First-principles data

According to DFT (PBEsol), orthorhombic CuNb₂Si₂ (Immm) has a volume of 14 Å³ per atom.

At the SCAN level, tetragonal PtTa (P4/nmm) shows a formation energy of -0.8 eV per atom.

At the DFT-LDA level, tetragonal Ge₅Sn (I4̄m2) shows a density of states within about 0.2 eV of the Fermi level of 0.056 states/eV per atom.

In experiments on unstrained SnS2 (P-3m1), the band gap is 2.28 eV (single crystal, XPS and inverse photoemission). At the TASK level, cubic stannic sulfide (SnS₂) (Fd3̄m) (-2.4% uniaxial strain along [001]) shows a calculated band gap of 2.0 eV.

According to r2SCAN meta-GGA, tetragonal AuSc (P4/nmm) has a lattice constant a of 3.720 Å, a lattice constant c of 5.909 Å, a density of 9.825 g/cm³, a mean distance to the nearest neighbour of 2.793 Å and a mean distance from Sc to its 14 nearest neighbours of 3.247 Å.

At the r2SCAN meta-GGA level, RbK2InCl4 (P2/m) (remark: without LO-TO splitting) shows a highest zone-center phonon frequency of 149 cm⁻¹.

According to DFT (PBEsol), rhombohedral Al₄InN₂As₃ (R3m) has a lowest optical phonon at the zone centre (negative if imaginary) of 44.55 cm⁻¹.

At the DFT (PBEsol) level, hexagonal Al₃Ga₂CuMg₃ (P6̄2m) shows a volume of 17 Å³ per atom.

According to HSE12s, Au2AgIn2Sn (P-4m2) (-2.25% biaxial strain in the (001) plane) has a lowest optical phonon at the zone centre (negative if imaginary) of 42.12 cm⁻¹.

At the DFT (PBEsol) level, hexagonal HfTi₂C (P6₃/mmc) (on the lattice of Ti2AlC) shows a density of states within about 0.2 eV of the Fermi level of 0.579 states/eV per atom.

According to r2SCAN meta-GGA, δ-AuSn (P63/mmc) has a lowest optical phonon at the zone centre (negative if imaginary) of 48.98 cm⁻¹.

At the HSE06 hybrid DFT level, orthorhombic chromium tetraboride (CrB₄) (Immm) (-0.8% biaxial strain in the (001) plane) shows a calculated band gap of 0.0 eV.

At the DFT (PBEsol) level, V3CN2 (Amm2) (on the lattice of Ta3CN2) shows an electron-phonon coupling constant λ of 0.399 and an electrons' mean free path at 300 K of 3.959 nm.

At the HSE06 hybrid DFT level, tetragonal ZrScN₂ (P4/mmm) (-1.5% uniaxial strain along [110], other dimensions held) shows a calculated band gap of 0.0 eV.

At the DFT (PBEsol) level, orthorhombic Al₃NiAg₂Ti₂Hf (Amm2) shows an elastic Debye temperature of 349.8 K.

Experimentally, BaMoO4 (scheelite, I41/a) has an optical gap of 4.5 eV (powder, ball-milled 5 h at 500 rpm, crystallite size 24 nm, UV-Vis absorption). According to GW (G0W0@PBEsol), orthorhombic barium molybdate(VI) (BaMoO₄) (Cmcm) has a calculated smallest direct gap of 6.511 eV.